Relaxed structures from a DFT study of Pd on La's site in LaAlO3 (R-3c)

They can include metastable forms and reference structures, such as a clean host or a free molecule. Learned potentials proposed many of the starting structures, and made any amorphous part.

A periodic cell (Al16La15O48Pd, charge +1), relaxed in r2SCAN with forces of up to 0.14 eV/Å left:
80
Lattice="-5.3688 3.0997 8.7405 -5.3688 -3.0997 -8.7405 0 -6.1993 8.7405" pbc="T T T"
Al -5.367 -3.098 -8.72
Pd -5.366 -3.1 -4.699
O -5.066 -4.548 -3.346
O -6.777 -2.627 -3.343
O -4.258 -2.109 -3.344
Al -5.368 -3.098 -2.018
O -6.596 -4.08 -1.085
O -3.906 -3.67 -1.083
O -5.599 -1.548 -1.081
La -5.349 -6.259 -1.045
La -8.115 -1.534 -1.044
La -2.638 -1.501 -1.045
Al -8.05 -4.663 0.02
Al -2.675 -4.64 0.021
Al -5.38 0.003 0.02
O -5.187 -7.683 0.955
O -9.432 -0.958 0.963
O -1.483 -0.644 0.961
O -4.135 -5.237 1.074
O -7.841 -3.094 1.071
O -4.128 -0.96 1.076
O -6.83 -5.608 1.195
La -5.37 -3.101 1.152
O -2.46 -3.107 1.194
O -6.808 -0.579 1.196
Al -5.329 -6.271 2.193
Al -8.135 -1.548 2.194
Al -2.638 -1.479 2.195
O -3.843 -6.745 3.217
O -9.288 -2.598 3.222
O -2.973 0.04 3.224
O -6.43 -7.375 3.33
O -5.539 -4.68 3.316
La -2.702 -4.665 3.258
La -8.054 -4.627 3.255
O -3.914 -2.461 3.314
O -6.65 -2.164 3.313
O -1.13 -1.871 3.333
O -8.543 -0.049 3.335
La -5.345 -0.005 3.257
Al -2.707 -7.728 4.327
Al -10.709 -3.088 4.327
Al -2.688 1.519 4.327
Al -5.368 -3.101 4.392
O -7.831 -6.239 5.43
O -1.419 -3.653 5.428
O -6.86 0.603 5.432
O -2.542 -6.211 5.458
La -5.384 -6.108 5.483
O -9.481 -3.986 5.464
O -4.097 -3.987 5.487
O -6.774 -3.759 5.485
La -7.963 -1.586 5.486
O -5.238 -1.551 5.482
La -2.764 -1.612 5.481
O -4.08 0.904 5.465
Al -8.05 -4.654 6.559
Al -2.683 -4.644 6.558
Al -5.374 -0.003 6.559
O -9.326 -5.573 7.581
O -3.954 -5.575 7.643
O -1.249 -5.29 7.58
O -8.218 -3.09 7.645
O -3.934 -0.639 7.643
O -5.529 1.559 7.587
O -6.649 -5.294 7.674
La -5.366 -3.098 7.714
O -2.826 -3.115 7.677
O -6.629 -0.895 7.673
La -8.105 -4.674 9.841
La -2.643 -4.681 9.847
O -5.161 -4.644 9.83
O -6.813 -2.506 9.833
O -4.132 -2.145 9.833
La -5.36 0.047 9.843
Al -5.369 -3.099 10.913
O -6.611 -4.091 12.005
O -3.894 -3.682 12.008
O -5.605 -1.532 12.008
La -5.368 -3.105 14.197

A periodic cell (Al16La15O48Pd, charge -2, atomic moments summing to 1 μB), relaxed in r2SCAN with forces of up to 0.10 eV/Å left:
80
Lattice="-5.3688 3.0997 8.7405 -5.3688 -3.0997 -8.7405 0 -6.1993 8.7405" pbc="T T T"
Al -5.368 -3.101 -8.718
Pd -5.414 -3.354 -5.436
Al -8.021 -1.566 -4.39
Al -2.708 -1.58 -4.384
O -5.188 -4.705 -3.201
O -6.798 -2.432 -3.238
O -4.033 -2.184 -3.188
Al -5.359 -3.103 -2.21
La -5.372 -6.202 -1.091
O -6.644 -4.012 -1.104
La -8.048 -1.554 -1.097
O -5.533 -1.558 -1.085
La -2.673 -1.559 -1.096
O -3.959 -3.741 -1.049
Al -5.356 -0.004 -0.004
O -5.226 -7.698 1.006
O -9.428 -0.921 1.037
O -1.466 -0.661 1.005
O -6.775 -5.538 1.075
O -4.087 -5.293 1.119
O -7.878 -3.092 1.083
La -5.369 -3.119 1.092
O -2.488 -3.123 1.113
O -4.108 -0.948 1.088
O -6.772 -0.632 1.092
Al -5.374 -6.247 2.195
Al -8.065 -1.541 2.196
Al -2.664 -1.533 2.183
O -6.708 -7.019 3.252
O -3.945 -6.83 3.286
La -8.026 -4.679 3.277
O -5.514 -4.655 3.281
La -2.692 -4.671 3.274
O -9.266 -2.535 3.279
O -3.915 -2.486 3.283
O -6.603 -2.203 3.264
O -1.238 -2.142 3.279
O -8.114 -0.017 3.286
La -5.392 0.006 3.271
O -2.925 0.008 3.262
Al -10.724 -3.092 4.367
Al -5.356 -3.108 4.377
La -5.369 -6.289 5.413
O -2.511 -6.199 5.438
O -1.44 -3.723 5.442
La -8.092 -1.521 5.418
La -2.635 -1.511 5.423
O -7.883 -6.193 5.468
O -9.488 -4.044 5.45
O -4.122 -4.043 5.469
O -6.801 -3.711 5.465
O -5.177 -1.553 5.456
O -6.754 0.646 5.453
O -4.082 0.91 5.474
Al -2.691 -4.658 6.547
Al -8.052 -4.648 6.555
Al -5.355 -0.012 6.553
O -9.316 -5.573 7.632
O -3.938 -5.591 7.638
O -1.255 -5.296 7.611
O -8.238 -3.106 7.64
La -5.362 -3.107 7.645
O -6.64 -0.926 7.627
O -5.517 1.539 7.64
O -6.625 -5.276 7.654
O -2.85 -3.114 7.653
O -3.953 -0.648 7.657
Al -8.046 -1.567 8.741
Al -2.687 -1.551 8.736
O -5.159 -4.658 9.831
O -6.782 -2.502 9.8
O -4.099 -2.171 9.848
La -8.119 -4.697 9.875
La -2.619 -4.68 9.873
La -5.352 0.051 9.863
Al -5.37 -3.101 10.913
O -6.647 -4.008 11.994
O -3.982 -3.725 12.047
O -5.566 -1.537 12
La -5.367 -3.121 14.2

A periodic cell (Al40La39O120Pd, charge -2, atomic moments summing to 1 μB), relaxed in r2SCAN:
200
Lattice="-2.6844 -4.6495 13.1107 8.0532 7.7492 8.7405 -13.4219 1.5498 4.3702" pbc="T T T"
Al -0.006 0.006 0.024
Pd -0.078 -0.227 3.295
La -5.376 0.01 3.277
O -2.924 0.015 3.262
O -1.336 2.299 3.269
O 1.429 2.479 3.282
Al -2.659 1.542 4.354
Al -8.06 1.552 4.372
La -2.635 -1.507 5.426
La -0.002 3.023 5.409
O -6.787 0.632 5.457
O -1.445 0.677 5.522
O -9.462 0.901 5.456
O -4.106 0.917 5.466
O -7.881 3.096 5.468
La -5.357 3.09 5.46
O -2.539 3.106 5.475
O 2.852 3.105 5.459
O 1.33 0.923 5.557
Al 0.007 0.001 6.533
Al -10.755 0.015 6.569
Al -5.362 0 6.553
Al 2.677 4.645 6.552
O -6.621 -0.921 7.647
O -9.293 -0.652 7.632
O -3.944 -0.629 7.649
La -8.078 1.554 7.647
O -5.529 1.553 7.648
La -2.674 1.552 7.636
O -1.264 -0.902 7.66
O -10.777 1.546 7.654
O -0.159 1.55 7.666
O -3.951 3.745 7.652
O 1.429 3.733 7.655
O -9.315 3.756 7.655
O -6.633 4.02 7.654
O -1.263 4.017 7.652
O 4.11 4.019 7.652
La 5.376 6.203 7.651
Al -8.054 -1.547 8.743
Al -2.685 -1.544 8.735
Al -10.763 3.076 8.735
Al -5.37 3.101 8.741
Al 0.004 3.1 8.737
O 6.569 7.083 9.727
O -1.422 -2.462 9.828
O -4.113 -2.178 9.822
La -10.781 0.039 9.79
O -7.88 0.004 9.83
La -5.364 0.007 9.828
O -2.522 0.009 9.831
La -0.002 -0.003 9.822
O -9.451 2.203 9.841
O -4.105 2.194 9.835
O 1.262 2.182 9.841
O -6.782 2.468 9.84
O -1.419 2.474 9.845
La -8.067 4.641 9.83
La -2.687 4.648 9.833
O 0.169 4.65 9.832
La 2.694 4.65 9.836
O -5.207 4.652 9.836
O -1.426 6.824 9.829
O 3.925 6.813 9.831
O 1.253 7.121 9.825
O -13.257 -0.065 9.931
Al -5.37 -3.098 10.928
Al -8.052 1.55 10.927
Al -2.686 1.553 10.926
Al -5.369 6.201 10.927
Al 0.001 6.199 10.922
Al 5.384 6.226 10.922
O -3.943 -3.738 11.984
O -10.908 -1.553 12.022
La -2.687 -1.554 12.025
La -13.423 -1.537 12.017
La -8.051 -1.547 12.018
O -5.532 -1.547 12.017
O -0.168 -1.546 12.014
O -9.314 0.636 12.017
O -3.952 0.644 12.009
O 1.425 0.632 12.022
O -6.633 0.916 12.021
O -1.264 0.919 12.025
La -10.738 3.095 12.012
O -8.207 3.103 12.024
La -5.371 3.109 12.027
O -2.85 3.102 12.023
La 0 3.099 12.021
O 2.52 3.101 12.02
O -6.628 5.291 12.024
O -1.255 5.277 12.017
O 4.127 5.277 12.025
O -3.94 5.565 12.011
O 1.432 5.566 12.012
O -0.163 7.747 12.013
O -5.519 7.753 11.999
La -2.691 7.758 12.028
O -12.006 0.916 12.053
Al -10.736 -0.002 13.109
Al -5.369 0.003 13.109
Al 0 -0.01 13.114
Al -8.047 4.653 13.117
Al -2.688 4.652 13.114
Al 2.693 4.656 13.113
O -2.552 -3.037 14.112
O -4.063 8.38 14.143
O -7.878 -3.1 14.205
La -5.308 -3.117 14.25
O -9.471 -0.922 14.193
O -4.1 -0.881 14.19
O -12.154 -0.64 14.217
O -6.791 -0.625 14.209
O -1.416 -0.629 14.214
O -10.565 1.544 14.215
La -2.686 1.531 14.21
La 2.685 1.547 14.205
La -8.051 1.55 14.206
O -5.205 1.562 14.199
O 0.17 1.552 14.2
O -6.796 3.726 14.203
O -1.423 3.73 14.205
O 3.933 3.72 14.208
O -9.475 4.017 14.211
O -4.113 4.03 14.205
O 1.258 4.024 14.2
O -7.887 6.188 14.225
O -2.515 6.198 14.199
La -0.011 6.21 14.209
O 2.86 6.199 14.202
La -5.361 6.259 14.239
Al -8.053 -1.55 15.293
Al -2.694 -1.586 15.305
Al -13.425 -1.549 15.304
Al -10.737 3.097 15.298
Al -5.37 3.11 15.294
Al 0.004 3.099 15.296
O -14.69 -2.463 16.372
O -9.332 -2.459 16.38
O -12.008 -2.188 16.396
O -6.662 -2.174 16.409
La -10.751 -0.014 16.397
O -8.23 0.007 16.383
La -5.353 -0.021 16.387
O -2.831 0.015 16.379
La -0.004 -0.011 16.388
O -6.632 2.191 16.389
O -1.252 2.184 16.392
O -9.314 2.474 16.395
O -3.945 2.473 16.39
O 1.433 2.47 16.379
La -2.672 4.645 16.39
O -0.152 4.643 16.395
La -8.053 4.65 16.387
O -5.547 4.662 16.383
La 2.695 4.658 16.383
O 5.21 4.654 16.382
O -3.894 6.771 16.4
O -6.607 7.158 16.387
Al -8.053 1.548 17.479
Al -2.681 1.543 17.484
Al 2.685 1.551 17.477
Al -5.354 6.22 17.483
O -6.807 5.564 18.549
La -13.49 -1.593 18.627
O -12.162 0.623 18.569
O -6.798 0.634 18.573
O -1.431 0.62 18.573
O -9.48 0.916 18.572
O -4.114 0.922 18.57
O 1.254 0.917 18.563
O -7.893 3.096 18.578
La -5.372 3.104 18.567
O -2.509 3.094 18.579
La 0.005 3.097 18.575
O 2.841 3.103 18.563
O -4.115 5.256 18.574
O 1.257 5.284 18.578
O -1.429 5.575 18.572
Al -10.743 -0.003 19.664
Al -5.366 0 19.664
Al -8.052 4.657 19.661
Al -2.684 4.655 19.664
La -2.681 1.54 20.747
O -6.622 4.021 20.749
O -10.895 1.558 20.75
La -8.055 1.55 20.758
O -5.533 1.552 20.753
O -0.17 1.552 20.75
O -9.307 3.735 20.761
O -3.936 3.726 20.763
O 1.423 3.728 20.753
O -1.254 4.027 20.759
Al -5.367 3.1 21.847
Al 0.005 3.104 21.852
O -9.481 2.182 22.941
O -6.795 2.463 22.93
O -5.204 4.644 22.947
La -2.689 4.65 22.941
La -8.053 4.653 22.956

A periodic cell (Al16La15O48Pd, charge -2, atomic moments summing to 1 μB), relaxed in r2SCAN with forces of up to 0.13 eV/Å left:
80
Lattice="-5.3688 3.0997 8.7405 -5.3688 -3.0997 -8.7405 0 -6.1993 8.7405" pbc="T T T"
Al -5.371 -3.097 -8.711
Pd -5.694 -3.032 -5.438
Al -5.374 -6.17 -4.374
Al -2.72 -1.575 -4.386
O -5.208 -4.703 -3.197
O -6.807 -2.444 -3.244
O -4.038 -2.188 -3.18
Al -5.374 -3.109 -2.205
La -5.385 -6.202 -1.094
O -6.676 -4.013 -1.102
O -5.558 -1.559 -1.083
La -2.69 -1.552 -1.089
La -8.06 -1.549 -1.083
O -3.991 -3.741 -1.039
Al -2.695 -4.659 0.002
Al -5.373 -0.001 -0.002
O -5.188 -7.674 0.983
O -9.398 -0.895 1.001
O -6.791 -5.55 1.091
O -4.098 -5.25 1.148
O -7.892 -3.09 1.092
La -5.391 -3.096 1.096
O -2.487 -3.1 1.08
O -4.078 -0.924 1.051
O -6.746 -0.652 1.129
O -1.421 -0.647 1.099
Al -5.363 -6.23 2.192
Al -8.095 -1.525 2.206
Al -2.682 -1.548 2.197
O -6.647 -7.153 3.235
O -9.327 -2.504 3.25
O -3.995 -2.505 3.218
O -3.925 -6.788 3.288
O -5.581 -4.686 3.319
La -8.063 -4.639 3.28
La -2.679 -4.643 3.282
O -6.667 -2.228 3.304
O -1.325 -2.245 3.317
O -8.111 -0.007 3.29
La -5.421 -0.007 3.28
O -2.985 -0.023 3.303
Al -5.378 -3.109 4.382
Al -2.689 1.537 4.371
La -5.357 -6.278 5.418
O -7.847 -6.178 5.433
O -9.453 -4.018 5.421
O -4.094 -4.011 5.441
La -8.124 -1.513 5.416
O -5.161 -1.53 5.437
La -2.645 -1.535 5.428
O -2.515 -6.199 5.454
O -1.403 -3.754 5.505
O -6.773 -3.698 5.529
O -6.755 0.66 5.452
O -4.087 0.952 5.519
Al -2.706 -4.657 6.557
Al -8.061 -4.645 6.557
Al -5.373 -0.005 6.561
O -9.367 -5.587 7.569
O -3.994 -5.572 7.605
O -6.675 -0.944 7.592
O -6.677 -5.29 7.693
O -1.312 -5.319 7.666
O -8.276 -3.118 7.672
La -5.388 -3.099 7.653
O -2.877 -3.115 7.667
O -3.985 -0.651 7.671
O -5.563 1.527 7.674
Al -2.709 -1.55 8.748
O -5.168 -4.648 9.829
O -6.786 -2.484 9.803
La -8.117 -4.701 9.881
La -2.651 -4.687 9.867
O -4.104 -2.168 9.866
La -5.365 0.075 9.884
Al -5.372 -3.098 10.92
O -6.643 -4.005 11.995
O -3.96 -3.729 12.045
O -5.555 -1.558 12.026
La -5.391 -3.098 14.204

A periodic cell (Al40La39O120Pd, charge -2, atomic moments summing to 1 μB), relaxed in r2SCAN:
200
Lattice="-2.6844 -4.6495 13.1107 8.0532 7.7492 8.7405 -13.4219 1.5498 4.3702" pbc="T T T"
Al 0.005 0.004 0.027
O -2.935 -0.011 3.289
Pd -0.242 0.142 3.31
O -1.24 2.149 3.268
O 1.471 2.52 3.263
Al -8.056 1.548 4.371
Al -2.676 1.535 4.37
La -2.628 -1.53 5.419
La 0.013 3.032 5.423
O -2.51 3.118 5.435
O -6.786 0.63 5.456
O -1.468 0.669 5.548
O -9.453 0.894 5.457
O -4.117 0.942 5.471
O 1.316 0.918 5.536
O -7.883 3.095 5.466
La -5.367 3.095 5.465
O 2.847 3.101 5.461
Al 0.001 -0.005 6.532
Al -10.769 0.026 6.568
Al -5.364 0 6.552
Al 2.679 4.643 6.55
O -6.629 -0.928 7.637
O -9.312 -0.66 7.639
La -8.084 1.548 7.649
La -2.675 1.543 7.644
O -10.765 1.553 7.647
O -3.941 3.724 7.64
O -6.62 4.021 7.645
O -1.261 4.012 7.645
O 4.106 4.01 7.642
O -1.263 -0.907 7.666
O -3.948 -0.632 7.65
O -5.537 1.544 7.659
O -0.154 1.545 7.668
O 1.428 3.73 7.651
O -9.296 3.755 7.664
La 5.377 6.198 7.654
Al -8.059 -1.549 8.742
Al -2.684 -1.545 8.735
Al -10.763 3.078 8.725
Al -5.369 3.098 8.74
Al 0.005 3.099 8.736
O -1.42 -2.461 9.827
O -4.108 -2.179 9.831
La -10.799 0.042 9.78
O -7.877 0.008 9.823
La -5.367 0.006 9.83
O -2.524 0.01 9.831
La 0.001 -0.004 9.823
O -9.46 2.204 9.848
O -4.11 2.191 9.843
O 1.26 2.183 9.842
O -6.787 2.478 9.843
O -1.424 2.476 9.84
La -8.067 4.64 9.828
O 0.167 4.649 9.83
O -5.198 4.656 9.825
La -2.686 4.652 9.833
La 2.697 4.65 9.835
O -1.417 6.826 9.82
O 3.942 6.827 9.824
O 1.263 7.115 9.829
O 6.602 7.086 9.774
O -13.277 -0.062 9.924
Al -5.37 -3.101 10.927
Al -8.054 1.55 10.925
Al -2.685 1.552 10.93
Al -5.369 6.199 10.93
Al -0.002 6.198 10.92
Al 5.388 6.209 10.934
O -3.951 -3.747 11.999
O -10.91 -1.557 12.027
O -5.531 -1.554 12.025
La -2.682 -1.559 12.02
O -0.172 -1.552 12.022
La -13.425 -1.542 12.011
La -8.056 -1.546 12.014
O -9.313 0.63 12.016
O -3.943 0.63 12.022
O 1.427 0.621 12.018
O -12.005 0.912 12.042
O -6.627 0.914 12.014
O -1.256 0.922 12.015
La -10.741 3.094 12.01
O -8.209 3.096 12.033
La -5.371 3.115 12.028
O -2.851 3.099 12.027
La 0 3.102 12.019
O 2.509 3.092 12.03
O -6.631 5.281 12.012
O -1.265 5.282 12.014
O 4.088 5.27 11.996
O -3.944 5.563 12.012
O 1.414 5.561 12.019
O -5.531 7.748 12.008
O -0.16 7.749 12.006
La 2.672 7.743 12.017
La -2.691 7.756 12.027
Al -10.737 -0.003 13.106
Al -5.371 -0.003 13.114
Al -0.001 -0.007 13.112
Al -8.049 4.654 13.113
Al -2.695 4.655 13.116
Al 2.686 4.655 13.112
O -2.52 -3.025 14.092
O -4.04 8.382 14.114
O -7.875 -3.099 14.201
La -5.322 -3.131 14.23
O -9.475 -0.922 14.198
O -4.121 -0.905 14.225
O -12.153 -0.635 14.22
O -6.801 -0.616 14.203
O -1.429 -0.601 14.209
O -10.565 1.547 14.207
La -2.686 1.543 14.208
La 2.69 1.55 14.199
La -8.056 1.557 14.205
O -5.207 1.563 14.195
O 0.179 1.56 14.191
O -6.797 3.736 14.212
O -1.422 3.734 14.202
O 3.945 3.728 14.199
O -9.477 4.021 14.212
O -4.114 4.029 14.207
O 1.262 4.031 14.212
O -7.901 6.2 14.19
O -2.521 6.196 14.206
La -0.018 6.212 14.211
O 2.87 6.206 14.194
La -5.369 6.278 14.256
Al -13.423 -1.551 15.302
Al -8.045 -1.552 15.291
Al -2.671 -1.578 15.294
Al -10.736 3.098 15.299
Al -5.366 3.11 15.294
Al 0.003 3.1 15.295
O -14.693 -2.471 16.353
O -9.315 -2.464 16.384
O -12.002 -2.188 16.395
O -6.616 -2.174 16.384
La -10.749 -0.011 16.396
O -8.222 -0.001 16.388
La -5.367 0.006 16.389
O -2.863 -0.018 16.401
La 0.009 -0.004 16.386
O -6.627 2.18 16.388
O -1.258 2.167 16.379
O -9.313 2.467 16.391
O -3.939 2.457 16.381
O 1.429 2.468 16.382
O -5.517 4.638 16.4
O -0.165 4.635 16.401
La -8.037 4.672 16.386
La -2.688 4.657 16.389
La 2.697 4.657 16.377
O 5.208 4.651 16.386
O -3.93 6.809 16.389
O -6.681 7.027 16.39
Al -8.055 1.549 17.48
Al -2.683 1.539 17.482
Al 2.688 1.552 17.478
Al -5.371 6.232 17.474
La -13.475 -1.597 18.625
O -12.168 0.624 18.576
O -6.799 0.632 18.575
O -1.43 0.624 18.573
O -9.482 0.915 18.57
O -4.114 0.94 18.58
O 1.258 0.916 18.565
O -7.894 3.093 18.578
La -5.37 3.118 18.568
O -2.503 3.1 18.567
La 0.005 3.099 18.571
O 2.845 3.104 18.56
O -4.1 5.275 18.564
O 1.262 5.287 18.573
O -6.788 5.54 18.579
O -1.423 5.58 18.583
Al -10.74 -0.003 19.664
Al -5.362 -0.001 19.659
Al -8.051 4.652 19.667
Al -2.682 4.658 19.661
La -2.684 1.536 20.746
O -3.943 3.722 20.747
O 1.42 3.727 20.746
O -5.539 1.542 20.763
O -0.169 1.549 20.751
O -10.89 1.558 20.751
La -8.053 1.553 20.76
O -9.311 3.736 20.756
O -6.631 4.009 20.763
O -1.261 4.019 20.761
Al -5.366 3.097 21.849
Al 0.006 3.102 21.849
O -9.475 2.184 22.939
O -6.789 2.467 22.944
O -5.192 4.647 22.939
La -2.687 4.649 22.937
La -8.05 4.651 22.958

A periodic cell (Al16La15O48Pd, charge -2, atomic moments summing to 1 μB), relaxed in r2SCAN:
80
Lattice="-5.3688 3.0997 8.7405 -5.3688 -3.0997 -8.7405 0 -6.1993 8.7405" pbc="T T T"
Pd -5.479 -3.01 -5.509
Al -5.388 -6.156 -4.362
Al -8.036 -1.568 -4.36
Al -2.709 -1.556 -4.379
O -5.241 -4.68 -3.203
O -6.827 -2.4 -3.181
O -4.054 -2.183 -3.202
Al -5.382 -3.093 -2.204
La -5.387 -6.191 -1.077
O -6.673 -4.004 -1.084
O -3.986 -3.749 -1.059
O -5.524 -1.559 -1.052
La -8.048 -1.531 -1.093
La -2.699 -1.529 -1.091
Al -5.362 -9.279 0.041
Al -2.691 -4.639 0.007
O -5.152 -7.631 0.957
O -2.479 -3.049 1.045
O -9.329 -0.842 0.964
O -3.991 -0.834 1.028
O -6.788 -5.537 1.112
O -7.894 -3.075 1.106
La -5.384 -3.07 1.089
O -4.09 -5.203 1.175
O -6.674 -0.672 1.187
O -1.312 -0.631 1.242
Al -5.359 -6.218 2.201
Al -8.084 -1.51 2.209
Al -2.668 -1.533 2.222
O -4.076 -2.474 3.15
O -6.629 -7.2 3.229
O -9.413 -2.418 3.21
O -3.922 -6.778 3.298
La -8.077 -4.613 3.283
La -2.674 -4.62 3.278
O -8.104 0.009 3.295
La -5.409 -0.005 3.307
O -5.601 -4.697 3.354
O -1.438 -2.353 3.378
O -6.735 -2.25 3.366
O -2.971 -0.044 3.357
Al -5.379 -3.095 4.39
La -5.363 -6.251 5.418
O -7.841 -6.141 5.408
O -4.024 -3.958 5.393
O -9.386 -3.936 5.395
La -8.128 -1.51 5.429
O -5.142 -1.503 5.427
La -2.627 -1.522 5.45
O -2.514 -6.192 5.464
O -6.757 0.673 5.463
O -4.096 0.987 5.54
O -1.334 -3.79 5.582
O -6.707 -3.7 5.603
Al -8.058 -4.628 6.565
Al -2.701 -4.647 6.57
Al -5.374 0.008 6.571
O -9.422 -5.564 7.511
O -4.056 -5.528 7.552
O -6.676 -0.95 7.581
O -1.376 -5.353 7.744
O -6.736 -5.329 7.739
O -8.275 -3.12 7.708
La -5.376 -3.093 7.669
O -2.872 -3.103 7.68
O -3.989 -0.638 7.687
O -5.584 1.522 7.719
Al -5.363 -6.183 8.746
Al -2.705 -1.539 8.761
O -5.177 -4.618 9.816
O -6.776 -2.44 9.824
La -8.092 -4.679 9.895
La -2.639 -4.687 9.895
O -4.096 -2.149 9.883
La -5.366 0.091 9.88
Al -5.362 -3.085 10.929
O -6.636 -3.994 11.999
O -3.945 -3.746 12.033
O -5.522 -1.563 12.059
La -5.385 -3.074 14.2

A periodic cell (Al40La39O120Pd, charge -2, atomic moments summing to 1 μB), relaxed in r2SCAN:
200
Lattice="-2.6844 -4.6495 13.1107 8.0532 7.7492 8.7405 -13.4219 1.5498 4.3702" pbc="T T T"
Al 0.005 0.004 0.023
O -2.94 -0.026 3.306
Pd -0.117 0.161 3.26
O -1.239 2.117 3.254
O 1.47 2.518 3.259
Al -8.055 1.548 4.368
Al -2.668 1.525 4.368
La -2.622 -1.53 5.417
O -6.775 0.635 5.439
La 0.01 3.032 5.419
O -2.503 3.13 5.414
O -9.437 0.888 5.47
O -4.112 0.949 5.486
O 1.306 0.913 5.52
O -7.878 3.099 5.457
La -5.362 3.095 5.462
O 2.845 3.103 5.455
O -1.477 0.679 5.562
Al -5.367 0 6.549
Al -0.007 -0.005 6.527
Al 2.676 4.644 6.549
Al -10.767 0.025 6.561
O -6.652 -0.931 7.61
La -8.085 1.544 7.645
La -2.674 1.54 7.639
O -10.769 1.552 7.644
O -3.948 3.712 7.622
O 1.416 3.73 7.638
O -6.626 4.017 7.644
O -1.269 4.006 7.644
O 4.092 4.001 7.646
O -1.274 -0.909 7.657
O -9.338 -0.671 7.654
O -3.967 -0.641 7.662
O -5.55 1.538 7.665
O -0.151 1.541 7.671
O -9.298 3.749 7.654
La 5.372 6.202 7.655
Al -2.686 -1.547 8.735
Al -10.76 3.081 8.722
Al -5.372 3.098 8.737
Al 0.002 3.1 8.734
O -1.41 -2.457 9.816
La -10.805 0.04 9.779
O -7.872 0.016 9.808
La -5.37 0.003 9.829
O -2.524 0.014 9.823
La -0.002 -0.001 9.819
O -9.462 2.205 9.843
O -4.111 2.193 9.839
O 1.265 2.19 9.836
O -1.423 2.478 9.844
La -8.069 4.646 9.825
O -5.19 4.661 9.814
La -2.689 4.653 9.827
O 0.169 4.653 9.823
La 2.695 4.658 9.831
O -1.399 6.836 9.799
O 3.968 6.85 9.805
O 6.636 7.093 9.821
O -4.093 -2.182 9.852
O -13.288 -0.059 9.917
O -6.788 2.488 9.852
O 1.285 7.11 9.852
Al -8.059 1.549 10.923
Al 2.682 1.549 10.927
Al -2.689 1.551 10.927
Al -5.372 6.198 10.93
Al -0.004 6.198 10.919
Al 5.39 6.209 10.938
O -3.975 -3.761 12.017
O -10.922 -1.564 12.036
O -5.54 -1.559 12.029
La -2.688 -1.56 12.017
O -0.187 -1.559 12.029
La -13.43 -1.543 12.011
La -8.058 -1.549 12.013
O -9.321 0.618 11.999
O -3.952 0.624 12.013
O 1.417 0.61 11.999
O -12.011 0.906 12.036
O -6.636 0.907 12.013
O -1.265 0.918 12.016
La -10.746 3.094 12.008
O -8.221 3.086 12.043
La -5.375 3.112 12.024
O -2.86 3.094 12.029
La -0.006 3.104 12.015
O 2.494 3.083 12.04
O -6.649 5.269 11.985
O -1.289 5.287 11.992
O 4.054 5.27 11.961
O -3.966 5.555 12.027
O 1.387 5.551 12.038
O -5.552 7.739 12.02
O -0.17 7.748 12.006
La 2.671 7.739 12.019
La -2.694 7.751 12.022
Al -10.739 -0.003 13.103
Al -5.375 -0.005 13.113
Al -0.004 -0.006 13.109
Al -8.053 4.655 13.109
Al -2.699 4.654 13.113
Al 2.682 4.655 13.109
O -2.507 -3.013 14.074
O -4.022 8.391 14.095
O -7.875 -3.091 14.188
La -5.323 -3.137 14.237
O -9.47 -0.914 14.192
O -4.121 -0.904 14.225
O -12.147 -0.626 14.234
O -6.799 -0.61 14.211
O -1.428 -0.587 14.22
La -2.69 1.546 14.206
O -10.561 1.557 14.19
La -8.057 1.558 14.201
O -5.209 1.566 14.185
O 0.188 1.566 14.18
La 2.689 1.553 14.194
O -6.79 3.748 14.205
O -1.41 3.74 14.187
O 3.963 3.741 14.18
O -9.472 4.032 14.227
O -4.102 4.025 14.22
O 1.278 4.034 14.235
O -7.895 6.213 14.169
O -2.52 6.194 14.206
La -0.02 6.21 14.208
O 2.879 6.211 14.183
La -5.373 6.278 14.252
Al -13.426 -1.551 15.298
Al -8.046 -1.552 15.288
Al -2.673 -1.578 15.291
Al -5.369 3.108 15.292
Al 0 3.1 15.293
O -14.711 -2.479 16.326
O -9.325 -2.465 16.367
O -12.018 -2.193 16.405
O -6.62 -2.186 16.38
La -10.748 -0.009 16.393
O -8.224 -0.009 16.395
La -5.376 0.007 16.385
O -2.879 -0.032 16.415
La 0.007 -0.003 16.381
O -6.64 2.179 16.374
O -1.276 2.16 16.356
O -3.952 2.445 16.385
O -9.325 2.457 16.392
O 1.408 2.462 16.397
O -5.516 4.63 16.406
O -0.184 4.629 16.407
O 5.198 4.646 16.392
La -8.04 4.676 16.386
La -2.698 4.66 16.386
La 2.693 4.658 16.375
O -3.965 6.832 16.366
O -6.729 6.981 16.409
Al -8.059 1.55 17.478
Al -2.688 1.539 17.479
Al 2.684 1.554 17.475
Al -5.379 6.233 17.473
Al -0.01 6.2 17.48
O -4.078 5.294 18.544
La -13.468 -1.594 18.616
O -12.164 0.627 18.569
O -6.793 0.64 18.569
O -1.422 0.634 18.564
O -9.478 0.918 18.578
O -4.108 0.95 18.596
O 1.268 0.917 18.581
O -7.891 3.095 18.571
La -5.372 3.125 18.566
O -2.498 3.108 18.553
La 0.003 3.102 18.568
O 2.85 3.108 18.554
O 1.278 5.3 18.554
O -6.766 5.529 18.607
O -1.404 5.581 18.606
Al -10.741 -0.002 19.662
Al -5.365 0 19.656
Al 2.679 4.649 19.665
Al -8.054 4.651 19.666
Al -2.684 4.659 19.658
La -2.686 1.54 20.742
O -9.334 3.739 20.732
O -3.97 3.723 20.716
O 1.393 3.731 20.717
O -5.552 1.534 20.772
O -0.175 1.544 20.759
O -10.897 1.555 20.755
La -8.057 1.552 20.756
O -6.655 3.997 20.782
O -1.287 4.007 20.776
Al -5.37 3.098 21.847
Al 0.004 3.104 21.846
O -9.462 2.193 22.924
La -2.685 4.647 22.936
O -5.18 4.652 22.929
O -6.774 2.471 22.971
La -8.054 4.649 22.956
